First-principles data

MoO3, sheet, +1.5% equibiaxial in-plane strain
functional: PBE0@PBE
computed E_gap: 4.17 eV

Cr2SnO6 (Aea2)
functional: PBE+U
formation energy per atom: -1.88 eV/atom

Mn3NiN (P4/mmm)
functional: DFT-PBE
net spin moment: 0.93 μB per atom

SrC2-II
functional: PET-OMAD-S+D3(BJ) (machine-learned potential)
atomic volume: 18.1 Å³ per atom
lab value: volume = 19.25 Å³/atom (diffraction)

orthorhombic Cu2GeSe3 (Imm2)
functional: DFT-r2SCAN
lattice parameter a: 3.986 Å
b: 11.73 Å
c-axis length: 5.540 Å
volumetric mass density: 5.600 g/cm³
mean NN distance: 2.386 Å
smallest first-neighbour distance of germanium: 2.375 Å
lab value: a = 5.589, c = 5.485 Å (298 K, on the paper's own axes), density = 5.57 g/cm³

protoenstatite (MgSiO3)
functional: SevenNet-0 (machine-learned potential)
formation energy per atom: -2.84 eV/atom
lab value: formation enthalpy = -1544 kJ/mol, or -3.2011 eV/atom (Pbcn, 298 K)

GeSi3O8 (C2)
functional: GLLB-SC
directionally averaged hole effective mass (harmonic mean): 2.931 m_0

ZnGeN2 (R3m)
functional: DFT-PBE
volumetric mass density: 5.753 g/cm³
mean NN distance: 1.892 Å
lattice parameter a: 3.224 Å
c-axis length: 15.97 Å
mean radius of the first coordination shell around the germanium site: 1.794 Å

monoclinic ZrO2, uniaxially strained by +1% along [001]
functional: HSE06@PBE
computed Eg (direct): 5.625 eV
lab value: unstrained ZrO2 (monoclinic, P21/c): smallest direct gap = 5.3 eV (electron energy loss spectroscopy)

Si5GeN8 (Cc), biaxially strained by +2% in the (001) plane, cell otherwise fixed
functional: GFN1-xTB (tight binding)
electron band mass: 1.05 m_0

ScPO4 (P3121), at 15 GPa
functional: PET-OMat-S (machine-learned potential)
atomic volume: 9.8 Å³ per atom
lab value: ScPO4 (I41/amd) at ambient pressure: volume = 10.50 Å³/atom (diffraction)

Cd3SeTe2 (P63mc)
functional: bond-order (force field)
total energy minus that of the P3m1 configuration in which 33% of pairs are unlike: 0.000 meV atom⁻¹

NaNdO2 (I41/amd)
functional: MACE-MPA-0 (machine-learned potential)
remark: not the ground state; without LO-TO splitting
ω_max(Γ): 366 1/cm

ScAlB2N4 (P3m1)
functional: r2SCAN+rVV10
computed E_gap: 1.36 eV

SnGe2N4 (Imma), +0.75% (001) biaxial strain
functional: PET-MAD-S 1.6 (machine-learned potential)
atomic volume: 11.1 Å³ per atom

TaNb4C5 (C2/m)
functional: DFT-PBEsol
near-Fermi-level density of states (DOS, window half-width ≈ 0.2 eV): 0.347 states/eV per atom

tetragonal SrTiO3
functional: DFT (LDA)
remark: without LO-TO splitting
ω_max(Γ): 857 1/cm
lab value: SrTiO3 (cubic perovskite, Pm-3m): highest zone-centre phonon = 546 cm⁻¹ (earlier experimental reports)

SnWS2Te2 (P3m1)
functional: rev-vdW-DF2
near-Fermi-level density of states (DOS, window half-width ≈ 0.2 eV): 0.565 states/eV per atom

Cd6S3Se2Te (Cm)
functional: PET-OMat-S (machine-learned potential)
lowest zone-center optical phonon frequency (negative if imaginary): 30.43 1/cm

Hf2Ag (I4/mmm)
functional: optB88-vdW
computed E_gap: 0.00 eV

TaNbRu2 (P4/mmm), -0.8% (001) biaxial strain
functional: DFT-PBEsol
lattice strain perpendicular to the (001) planes: 0.983 %

LaYLu2O6 (Pm)
functional: DFT-PBE
atomic volume: 14.2 Å³ per atom

RbFe2S3 (Cmcm), uniaxially strained by +0.8% along [100]
functional: MACE-MPA-0 (machine-learned potential)
atomic volume: 22.2 Å³ per atom
lab value: unstrained RbFe2S3 (Cmcm): volume = 23.52 Å³/atom (diffraction)

GeSi2 (P3m1), uniaxially strained by -1% along [0001]
functional: Tersoff (force field)
energy difference ΔE with respect to the unstrained lattice: 1.086 meV atom⁻¹
uniaxial stress (+ tensile, − compressive): -1.667 GPa